{"formula": "magnesium thioaluminate", "sg": "Pc, No. 7", "xc": "HSE06", "calculated bandgap [eV]": 4.91, "observed": "MgAl2S4 (Pnma): optical gap = 4.33 eV (at 13 K, by optical absorption, on a single crystal)"}
{"formula": "NaBeP", "sg": "P213", "xc": "r2SCANh", "calculated bandgap [eV]": 2.23}
{"formula": "PrMnCo4", "sg": "P63/mmc, No. 194", "xc": "r²SCAN", "remark": "4f levels left out", "calculated bandgap [eV]": 0.00}
{"formula": "LiCuS", "sg": "Cmme, No. 67", "xc": "r2SCANh", "calculated bandgap [eV]": 2.12, "observed": "LiCuS (phase not stated): optical gap = 2.0 eV (indirect transition assumed, sputtered film, optical transmission and reflection)"}
{"formula": "zinc-blende SrO", "sg": "F-43m", "xc": "HSE06", "calculated bandgap [eV]": 3.85, "observed": "SrO (phase not stated): band gap = 5.7 eV (indirect, approximate)"}
{"formula": "Rb2In4O7", "sg": "P-31m, No. 162", "xc": "r²SCAN", "calculated bandgap [eV]": 2.13}
{"formula": "LiZrRhSn", "sg": "F-43m, No. 216", "xc": "HSE06", "calculated bandgap [eV]": 1.76}
{"formula": "KCo2Se2", "sg": "I4/mmm, No. 139", "xc": "r²SCAN", "calculated bandgap [eV]": 0.47}